Computed values

The (10-10) surface of Cu2InGaO4 (P-3m1) (8.2 Å film) was studied in PBEsol, where its CBM depth below vacuum equals 4.66 eV.

Within PBE, the (001) surface of MnP-type NiSi (slab thickness = 5.5 Å) is found to have a calculated bandgap of 0.00 eV. In experiments on bulk NiSi (Pnma), the band gap is 0 eV (a metal, no gap).

The (0001) surface of beta-Si3N4 (P63/m) (slab thickness = 7.3 Å) was studied in PBE, where its CBM depth below vacuum equals 3.95 eV. Experimentally, Si3N4 (amorphous) has an electron affinity of 2 eV.

CaCl2 (Fm-3m) was studied in r2SCAN, where its cell parameter a equals 6.702 Å.

The point defect Si(As) in BaCu2PAs (I4mm) (1 of 5 replaced) was studied in SevenNet-l3i5 (machine-learned potential), where its substitution energy E_sub equals 0.59 eV.

Within HSE06@PBE, the (11-20) surface of AlBNP (P3m1) (slab thickness = 9.5 Å) is found to have a calculated bandgap of 2.41 eV.

The neutral point defect Va(Ga) in InGaN2 (R3m) (28 atoms per supercell, pure elements as reference) was studied in PBE+D3(BJ) (remark: doubtful: it includes the strain energy of another functional's geometry), where its energy of formation equals 7.08 eV.

The (0001) surface of 4H-Ge (P63/mmc) (film thickness: 13.2 Å, termination: H) was studied in PBE, where its CBM depth below vacuum equals 4.29 eV.

Within RPBE, the neutral point defect Ga(Al) in AlGa2As3 (I-4m2) (54 atoms per supercell, pure elements as reference) (remark: doubtful: it includes the strain energy of another functional's geometry) is found to have an energy of formation of 0.28 eV.

Rb4PbCl6 (R-3c) was studied in PW91 (remark: doubtful: it includes the strain energy of another functional's geometry), where its ΔE_f equals -1.82 eV/atom.

MgAl2H8 (P-3m1) was studied in HSE06, where its calculated minimum direct band gap equals 6.197 eV.

Within PW91, the (010) surface of SnGe2Te3 (Cm) (slab thickness = 6.5 Å) is found to have a calculated bandgap of 0.47 eV.

The point defect Ga(Zn) (site 1 of 2) in alpha-Zn3V2O8 (1 of 6 replaced) was studied in PBE, where its total spin moment per cell equals 1 μ_B and its largest local spin magnetic moment μ_spin equals 0.271 μ_B.

The (100) surface of HgTeWO6 (P-421m) (slab thickness = 8.0 Å) was studied in PBE, where its calculated minimum direct band gap equals 2.228 eV.

Within PBEsol, the (110) surface of Fe2PtPd (Pmmm) (slab thickness = 4.3 Å) is found to have an E_vac − E_F of 4.98 eV.

The point defect S(Cl) (site 4 of 4) in HfTiCl8 (P2) (1 of 24 replaced) was studied in optB88-vdW, where its calculated largest spacing between adjacent energy levels near the Fermi level equals 1.261 eV and its calculated electronic gap between occupied and empty levels equals 0.682 eV.

Within PBE+D3(BJ), a sheet of InSe (R3m) (2L) is found to have a CBM depth below vacuum of 4.55 eV. Experiment gives InSe (layered, R3m) an electron affinity of 4.45 eV (few layers).

Within optB88-vdW, WGe2 (I4/mmm) is found to have a DOS near E_F (about ±0.4 eV) of 0.274 states/eV per atom.

A sheet of NbMoS4 (C2/m) (2L) was studied in PBE+D3(BJ), where its E_vac − E_F equals 6.04 eV.

Within PBE, the (100) surface of W2FeB2 (Immm) (slab thickness = 7.9 Å) is found to have an E_vac − E_F of 4.77 eV.

Within PBE, the (110) surface of L10 NiPt (P4/mmm) (7.7 Å film) is found to have a γ_surf of 2.02 J m⁻².

Within vdW-DF, a neutral Zn vacancy (site 6 of 6) in MgZn3O4 (P3m1) (48-atom cell) (remark: doubtful: the moment doesn't fit the electron count, so bands are partly filled on this k-mesh) is found to have a calculated largest spacing between adjacent energy levels near the Fermi level of 1.349 eV and a calculated electronic gap between occupied and empty levels of 0.000 eV. Experimentally, Mg0.25Zn0.75O (alloy, wurtzite, P63mc) has a band gap of 3.8 eV (film, 300 K, optical absorption).

KRbMg4As2S2 (C222) was studied in PBE (remark: doubtful), where its hole effective mass (harmonic mean over directions) equals 1.609 m0.

Within PBE, the (010) surface of Mg2CdZnO4 (Cm) (slab thickness = 6.7 Å) is found to have a mean nearest-neighbour (NN) spacing of 1.958 Å, a separation of the film's two opposite outermost atomic planes of 5.388 Å and a shortest nearest-neighbor distance of 1.891 Å.

Within HSE06@PBE, the (11-20) surface of KYF4 (R-3m) (slab thickness = 5.9 Å) is found to have a calculated bandgap of 8.37 eV.

Within PBEsol, the (11-20) surface of Ge3Si (R3m) (10.0 Å film, hydrogen-capped) is found to have a calculated minimum direct band gap of 1.088 eV.

Mn3Sn (P63/mmc) was studied in PET-OMat-S (machine-learned potential), where its average volume per atom equals 13.1 Å³/atom.

The (110) surface of GaAs (slab thickness = 4.1 Å) was studied in HSE06@PBE, where its ionization potential equals 5.62 eV. When it is measured, the ionisation energy is 5.4 eV (single crystal, (110) face, cleaved surface, photoelectric yield spectra).

Pb3C2Ge (P3m1) was studied in PBE, where its DOS near E_F (about ±0.2 eV) equals 0.240 states/eV per atom.

Within PBE, the (001) surface of ZrGe (Fm-3m) (slab thickness = 16.2 Å) (remark: doubtful: it includes the strain energy of another functional's geometry) is found to have a γ_surf of 0.84 J m⁻².

The point defect Sb(Te) (site 5 of 5) in Mg2Cd3Te5 (P1) (1 of 15 replaced) was studied in LAK (remark: doubtful: the moment doesn't fit the electron count, so bands are partly filled on this k-mesh), where its total spin moment per cell equals 0.553 μ_B and its largest local spin magnetic moment μ_spin equals 0.102 μ_B.

The (10-10) surface of In6PN5 (P31m) (slab thickness = 16.4 Å) was studied in HSE06, where its ionization potential equals 5.43 eV.